hybrid DFT (HSE06) gives Sr3TbRhO6 (R-3c) (remark: 4f levels left out) a computed smallest direct band-gap energy E_g,dir of 4.13 eV.
hybrid DFT (HSE06) gives Fr2CuAmCl6 (Fm-3m) a computed smallest direct band-gap energy E_g,dir of 1.22 eV.
hybrid DFT (HSE06) gives Mg2HfO4 (Fd-3m) a computed smallest direct band-gap energy E_g,dir of 6.29 eV, a computed band gap with SOC of 6.10 eV and a computed spin-orbit-corrected direct band-gap energy of 6.29 eV.
GW (G₀W₀@r2SCAN) predicts that eulytine-type Bi₄Ge₃O₁₂ has a computed smallest direct band-gap energy E_g,dir of 5.67 eV, a spectral weight of the quasiparticle peak at the VBM of 0.78, a Z factor at the conduction band edge of 0.83, a computed band gap with SOC of 5.17 eV and a computed spin-orbit-corrected direct band-gap energy of 5.22 eV. When Bi4Ge3O12 (I-43d) is measured, the band gap is 4.1 eV (eulytite, 298 K, approximate value) and the band gap is 4.1 eV (eulytite, 298 K, approximate).
hybrid DFT (HSE06) predicts that Ag1 Cl6 K1 Sn2 (P1, triclinic) has a computed smallest direct band-gap energy E_g,dir of 3.77 eV, a computed band gap with SOC of 3.66 eV and a computed spin-orbit-corrected direct band-gap energy of 3.71 eV.
hybrid DFT (HSE06) gives AgNiF6 (P21/c) a computed smallest direct band-gap energy E_g,dir of 1.89 eV.
hybrid DFT (HSE06) gives F6 Na1 Rb2 Tc1 (I4/mmm, tetragonal) a computed smallest direct band-gap energy E_g,dir of 2.67 eV.
hybrid DFT (HSE06) predicts that Rb1 Se4 Ta1 Tl2 (I4̄2m, tetragonal) has a computed smallest direct band-gap energy E_g,dir of 2.99 eV, a computed band gap with SOC of 2.60 eV and a computed spin-orbit-corrected direct band-gap energy of 2.76 eV.
hybrid DFT (HSE06) gives C₁₅H₁₉NO₅ (P1̄, triclinic) a computed smallest direct band-gap energy E_g,dir of 3.63 eV and a computed band gap with SOC of 3.63 eV.
hybrid DFT (HSE06) gives Fr1 H5 N2 (Pnma, orthorhombic) a computed smallest direct band-gap energy E_g,dir of 3.49 eV, a computed band gap with SOC of 3.46 eV and a computed spin-orbit-corrected direct band-gap energy of 3.49 eV.
hybrid DFT (HSE06) predicts that gillespite-type CaCrSi₄O₁₀ has a computed smallest direct band-gap energy E_g,dir of 4.45 eV.
hybrid DFT (HSE06) predicts that Ir1 Na4 O5 (P1̄, triclinic) has a computed smallest direct band-gap energy E_g,dir of 2.26 eV.
hybrid DFT (HSE06) predicts that NiSnSbO6 (C2/c) has a computed smallest direct band-gap energy E_g,dir of 1.69 eV and a computed band gap with SOC of 1.54 eV.
DFT (r2SCAN) gives Au1 In1 Zr1 (F4̄3m, cubic) a computed smallest direct band-gap energy E_g,dir of 0.76 eV and a computed band gap with SOC of 0.48 eV.
hybrid DFT (HSE06) gives Br8 Cu2 K1 Tc1 (P1̄, triclinic) a computed smallest direct band-gap energy E_g,dir of 0.91 eV.
r2SCAN+rVV10 gives ordered KTe₀.₅S₁.₅ (P2₁/c, monoclinic) a computed smallest direct band-gap energy E_g,dir of 2.62 eV and a computed band gap with SOC of 2.54 eV.
r2SCAN+rVV10 gives Br6 Cu1 U1 (C2, monoclinic) a computed smallest direct band-gap energy E_g,dir of 0.85 eV and a computed band gap with SOC of 0.80 eV.
hybrid DFT (HSE06) predicts that Cr2 O5 (P1̄, triclinic) has a computed smallest direct band-gap energy E_g,dir of 2.40 eV.
hybrid DFT (HSE06) gives Rb2LiVI6 (C2/m) a computed smallest direct band-gap energy E_g,dir of 1.71 eV and a computed band gap with SOC of 1.58 eV.
GW (G₀W₀@r2SCAN) predicts that angelellite (Fe₄O₃(AsO₄)₂) has a computed smallest direct band-gap energy E_g,dir of 2.65 eV, a computed band gap with SOC of 2.60 eV, a spectral weight of the quasiparticle peak at the VBM of 0.69 and a Z factor at the conduction band edge of 0.63.
DFT (r2SCAN) predicts that SrCdF4 (I41/a) has a computed smallest direct band-gap energy E_g,dir of 5.05 eV.
r2SCAN+rVV10 gives Br3 H4 N1 Sn1 (R3, rhombohedral) a computed smallest direct band-gap energy E_g,dir of 1.97 eV and a computed band gap with SOC of 1.55 eV.
hybrid DFT (HSE06) predicts that monoclinic KCrF₃ has a computed smallest direct band-gap energy E_g,dir of 3.73 eV.
hybrid DFT (HSE06) gives YCuTe2 (Pnma) a computed smallest direct band-gap energy E_g,dir of 1.17 eV, a computed band gap with SOC of 0.90 eV and a computed spin-orbit-corrected direct band-gap energy of 0.90 eV. Experimentally, YCuTe2 (low-temperature trigonal, P-3m1) has a band gap of 0.6 eV (ceramic).
hybrid DFT (HSE06) gives Ag1 C1 K1 O3 (Ibca, orthorhombic) a computed smallest direct band-gap energy E_g,dir of 3.81 eV and a computed band gap with SOC of 3.78 eV.
hybrid DFT (HSE06) predicts that Al1 Be1 H6 K1 (P312, trigonal) has a computed smallest direct band-gap energy E_g,dir of 3.66 eV and a computed band gap with SOC of 3.66 eV.
hybrid DFT (HSE06) predicts that Cr2 Ga1 K1 O8 (P3̄, trigonal) has a computed smallest direct band-gap energy E_g,dir of 4.04 eV and a computed band gap with SOC of 3.88 eV.
hybrid DFT (HSE06) predicts that F6 Fr2 Pu1 (P3̄m1, trigonal) has a computed smallest direct band-gap energy E_g,dir of 3.98 eV.
hybrid DFT (HSE06) gives Ag1 C2 Mg1 O6 (P1̄, triclinic) a computed smallest direct band-gap energy E_g,dir of 2.10 eV.
hybrid DFT (HSE06) predicts that K2 S6 Sc2 Zr1 (C2/m, monoclinic) has a computed smallest direct band-gap energy E_g,dir of 3.08 eV and a computed band gap with SOC of 2.42 eV.
hybrid DFT (HSE06) predicts that Cr2 Cu5 O18 P4 (C2, monoclinic) has a computed smallest direct band-gap energy E_g,dir of 2.95 eV.
hybrid DFT (HSE06) predicts that La2 Mg1 O8 Ru1 Sr2 (P1̄, triclinic) has a computed smallest direct band-gap energy E_g,dir of 1.37 eV.